With r2SCAN, we obtain for LuPt6AgB2 (P6/mmm) a volume of 14.9 A^3/atom.
Calculations on sodium zinc oxide (Na2ZnO2) (C2/c) with r²SCAN+U yield a formation enthalpy of -1.59 eV/atom. In experiments on Na2ZnO2 (phase not stated), the formation enthalpy is -188 kcal/mol, or -1.63 eV/atom (298 K).
With r2SCAN, we obtain for Eu2ScP2Cl (P-3m1) a net magnetic moment μ of 2.33 μB/atom.
With r2SCAN, we obtain for U3B2N2 (R-3m) a maximum local moment m_max of 1.27 Bohr magnetons, a μ0M of 0.00 T, a Fermi-level spin polarization magnitude of 0.0 % and a min(E_non-FM) − EFM of -6 meV per magnetic atom.
Calculations on manganese iron sulfide (MnFe2S4) (R3m) (pH: 7) with a Pourbaix diagram (r²SCAN+rVV10, with tabulated energies of ions and oxides) yield an energy above the Pourbaix hull at pH = 7 and E = 1.23 V of 4.76 eV/atom, a mole fraction of constituent elements other than O and H leached or evolved as gas at 1.23 V, pH 7 of 57 % and a Pilling–Bedworth ratio for the O-containing solids formed at pH 7 and 1.23 V of 0.6.
With PBE, we obtain for Nb2CP (P63/mmc) a calculated density of 6.94 g/cm³, an energy relative to the most stable decomposition products of -12 meV/atom, a cohesive energy of 7.14 eV/atom and a N(EF) of 0.35 per eV per atom. When it is measured, the density is 7.09 g/cm³ (theoretical density from lattice parameters).
With PBE, we obtain for strontium yttrium beryllium oxide (SrY2BeO5) (I4/mcm) a volume of 12.0 A^3/atom.
Calculations on α-cristobalite germanium(IV) oxide (P4_12_12) with r2SCAN yield a calculated density of 3.94 g/cm³, an energy relative to the most stable decomposition products of 72 meV/atom and a cohesive energy of 4.93 eV/atom. When GeO2 (phase not stated) is measured, the density is 4.228 g/cm³ (given as specific gravity) and the cohesive energy is 5.01 eV per atom (heats of formation).